DFT results

HSE run on SrAuAs (P6̄m2, no. 187) finished: theoretical band gap = 0.00 eV
GGA-PBEsol run on U2Co2Al (P4/mbm), (100) surface, 3.5 Å film finished: mean distance to the nearest neighbour = 2.388 Å, distance between the film's outermost nuclei = 1.858 Å, shortest distance between two atoms = 2.369 Å
vdW-DF run on Sr₃Ir₂Ga₄(010) surface (C2/m, no. 12), 4.5 Å thick layer (remark: doubtful: it includes the strain energy of another functional's geometry) finished: surface energy = 0.79 J/m2
r2SCAN+D3(BJ) run on Hf₃SiO₈ (P4̄3m, no. 215), point defect Bi_Si, site fraction 1/4 finished: net spin moment of the cell = 1 μB, largest spin moment on one atom = 0.171 μB
HSE run on V₃B₂ (P4/mbm, no. 127), point defect Br_B, site fraction 1/12 finished: density of states within about 0.4 eV of the Fermi level = 0.255 states/eV per atom
BEEF-vdW run on Sc₄GeAsTe₂ (P2/m, no. 10), point defect Sb_As, site fraction 1/4 (remark: doubtful: it includes the strain energy of another functional's geometry) finished: substitution energy = 1.07 eV
TPSS run on Ta₅CN₄ (P6̄m2, no. 187), point defect Va_Ta⁰ (site 1 of 3), 40-atom simulation cell, with respect to the elemental phases (remark: doubtful: it includes the strain energy of another functional's geometry) finished: defect formation energy = 4.15 eV
r²SCAN run on lakargiite (calcium zirconium trioxide) finished: energy of formation = -3.60 eV/atom; vs experimental value: formation enthalpy -1766.9 kJ/mol (298 K)
r2SCAN+rVV10 run on ScGa₂AlO₆(001) surface (C2/c, no. 15), 5.2 Å thick layer finished: surface energy = 1.41 J/m2
AM05 run on CrRhAs(101̄0) surface (P6̄2m, no. 189), 16.6 Å thick layer (remark: not the ground state) finished: net moment = 1.19 μB/atom
HSE run on zinc-blende ZnPo(110) surface, 11.1 Å thick layer finished: surface energy = 0.20 J/m2
r2SCAN+D3(BJ)-ATM run on ZrSe2 (R-3m), sheet, 3 layers finished: electron affinity = 5.27 eV; vs experimental value: ZrSe2 (P-3m1): electron affinity 5.02 eV ((001) face, photoemission threshold minus known band gap)
r²SCAN run on MnCo2Sn (Fm-3m), In substituting for Mn, 1 in 8 finished: lattice constant a = 5.991 Å, mean distance from the doped site to its 8 nearest neighbours = 2.627 Å, change in volume per atom = 2.066 %
GGA-PBEsol run on Sc3Ru2Pt, (101) film, about 12 Å thick ({310} on the underlying cubic axes), with Fe for the outermost Ru finished: mean distance to the nearest neighbour = 2.668 Å, height between the outermost atoms = 10.92 Å, distance from a replaced site to the nearest atom of the rest of the film = 2.588 Å
GGA-PBEsol run on Al₂VO₅(001) surface (Cmcm, no. 63), 14.3 Å thick layer finished: density of states within about 0.2 eV of the Fermi level = 0.221 states/eV per atom, spin polarisation near the Fermi level = 100 %, largest spin moment on one atom = 0.988 μB
HISS run on K₂BaMnV₂O₈ (P3̄m1, no. 164), point defect Va_O⁰ (2-fold site), periodic cell with 28 atoms finished: theoretical widest gap near the Fermi level = 2.398 eV, theoretical gap between filled and empty levels = 2.398 eV, net spin moment of the cell = 10 μB, largest spin moment on one atom = 4.418 μB